Calculated properties

LiLa2CCl2 in P-3m1 | DFT-r2SCAN | volume 21.6 Å³/atom
Hf2N2Po in P63/mmc | DFT-PBEsol | volume 16.7 Å³/atom
LaPdSb in P63mc | DFT-PBEsol | volume 24.4 Å³/atom
TlGeF7 in P2/m | r²SCAN+rVV10 | volume 13.1 Å³/atom
NbO2Br (niobium dioxide bromide) in Ama2 | DFT-r2SCAN | volume 18.0 Å³/atom
PbTaF9 in C2/c | optB86b-vdW | volume 14.6 Å³/atom
Sr3NPo in Pm-3m | r²SCAN+rVV10 | volume 28.7 Å³/atom
chalcopyrite copper gallium disulfide in I-42d | DFT-r2SCAN | volume 18.6 Å³/atom; vs experiment: volume = 18.72 Å³/atom (diffraction)
Ba4Ge4H in Pmm2 | r²SCAN+rVV10 | volume 29.1 Å³/atom
Li12MgTa4O17 in I4/m | r²SCAN+rVV10 | volume 8.9 Å³/atom
BeCd3 in P63/mmc | DFT-r2SCAN | volume 18.9 Å³/atom
TmNiBN in P4/nmm | DFT-r2SCAN | volume 10.9 Å³/atom
AcAuTl in F-43m | DFT-r2SCAN | volume 31.5 Å³/atom
NaGaAlF7 in Imma | DFT-r2SCAN | volume 12.6 Å³/atom
LuHfCu4 in P4/mmm | DFT-r2SCAN | volume 15.5 Å³/atom
MgIn in P4/mmm | DFT-r2SCAN | volume 22.7 Å³/atom; vs experiment: volume = 23.03 Å³/atom (diffraction)
ThB6 (thorium hexaboride) in Pm-3m | DFT-r2SCAN | volume 9.9 Å³/atom; vs experiment: volume = 9.94 Å³/atom (diffraction)
Nd2NiIrC4 in Pmm2 | DFT-r2SCAN | volume 13.9 Å³/atom
PdTl2 in I4/mcm | r²SCAN+rVV10 | volume 22.0 Å³/atom; vs experiment: volume = 21.58 Å³/atom (diffraction)
Na4CO4 in P-1 | DFT-r2SCAN | volume 11.2 Å³/atom
CsAu(IO3)4 in P-1 | DFT-r2SCAN | volume 17.6 Å³/atom; vs experiment: CsAu(IO3)4 (C2): volume = 17.16 Å³/atom (293 K, diffraction)
NbRuAs in F-43m | DFT-r2SCAN | volume 17.4 Å³/atom
V3Ge4Si2 in C222 | DFT-r2SCAN | volume 13.8 Å³/atom
CsFe(CN)3 in Fm-3m | r²SCAN+rVV10 | volume 17.0 Å³/atom